First-principles data

We ran DFT-PBEsol on hexagonal Ta₂VN₃ [P-62c, hexagonal] and found that its intrinsic resistivity at 300 K is 20 μΩ-cm.

We ran DFT-PBEsol on rhombohedral PtGe (platinum monogermanide) [R-3m, rhombohedral] and found that its intrinsic resistivity at 300 K is 9 μΩ-cm.

When Sc3RuPt2 [P4/mmm] is calculated with DFT-PBEsol, the intrinsic resistivity at 300 K is 8 μΩ-cm.

We ran DFT-PBEsol on LaAuGaAl2 [Imm2] and found that its intrinsic resistivity at 300 K is 17 μΩ-cm.

We ran DFT-PBEsol on tetragonal SrCuGe₃ [I4mm, tetragonal] and found that its intrinsic resistivity at 300 K is 16 μΩ-cm.

When tetragonal Pt₅InP [P4/mmm, tetragonal] (same cell size and shape as Pt₅AlP) is calculated with DFT-PBEsol, the intrinsic resistivity at 300 K is 13 μΩ-cm.

When cubic V₆RhSi [Pm-3, cubic] is calculated with DFT-PBEsol (remark: doubtful), the intrinsic resistivity at 300 K is 111 μΩ-cm.

We ran DFT-r2SCAN on RhNi2AgAl4 [P4/mmm] and found that its intrinsic resistivity at 300 K is 12 μΩ-cm.

We ran DFT-r2SCAN on cubic ScZrZn₂ [Fm-3m, cubic] and found that its intrinsic resistivity at 300 K is 48 μΩ-cm.

We ran DFT-r2SCAN on rhombohedral AgCuAl₄ [R-3m, rhombohedral] and found that its intrinsic resistivity at 300 K is 6 μΩ-cm.

When tetragonal Pt₃Au [P4/mmm, tetragonal] is calculated with DFT-PBEsol, the intrinsic resistivity at 300 K is 12 μΩ-cm.

When rhombohedral ordered Ti₁.₅Zr₁.₅Au [R32, rhombohedral] is calculated with DFT-r2SCAN, the intrinsic resistivity at 300 K is 49 μΩ-cm.

We ran DFT-PBEsol on PtAl7 [P2/m] and found that its intrinsic resistivity at 300 K is 11 μΩ-cm.

When hexagonal HfTiSi [P-62m, hexagonal] is calculated with DFT-r2SCAN, the intrinsic resistivity at 300 K is 28 μΩ-cm.

We ran DFT-PBEsol on tetragonal RuRh₂Al₃ [P4/mmm, tetragonal] (same cell size and shape as RuCo₂Al₃) and found that its intrinsic resistivity at 300 K is 4 μΩ-cm.

We ran DFT-PBEsol on monoclinic AlCu [Cm, monoclinic] and found that its intrinsic resistivity at 300 K is 9 μΩ-cm. Experiment gives AlCu (C2/m) a resistivity of 8.7 μΩ cm (295 K).

When orthorhombic Sc₄NSe₃ [Cmmm, orthorhombic] is calculated with DFT-r2SCAN, the intrinsic resistivity at 300 K is 64 μΩ-cm.

When tetragonal Y₂Sb [P4/nmm, tetragonal] is calculated with DFT-PBEsol, the intrinsic resistivity at 300 K is 44 μΩ-cm.

We ran DFT-PBEsol on rhombohedral La₂PtSe [R-3m, rhombohedral] and found that its intrinsic resistivity at 300 K is 45 μΩ-cm.

We ran DFT-r2SCAN on fcc palladium (+1.5% (111) biaxial strain) and found that its intrinsic resistivity at 300 K is 10 μΩ-cm. Experimentally, unstrained Pd (Fm-3m) has a resistivity of 10.7 μΩ cm (291 K, conductivity).

When tetragonal Y₃Ru₂In [P4/mmm, tetragonal] is calculated with DFT-PBEsol, the intrinsic resistivity at 300 K is 12 μΩ-cm.

We ran DFT-PBEsol on tetragonal Mg₃Rh₄Al [P4/mmm, tetragonal] and found that its intrinsic resistivity at 300 K is 5 μΩ-cm.

We ran DFT-PBEsol on orthorhombic WMoRhRu [Pmmm, orthorhombic] and found that its intrinsic resistivity at 300 K is 9 μΩ-cm.

We ran DFT-r2SCAN on cubic VMo [Fd-3m, cubic] and found that its intrinsic resistivity at 300 K is 8 μΩ-cm.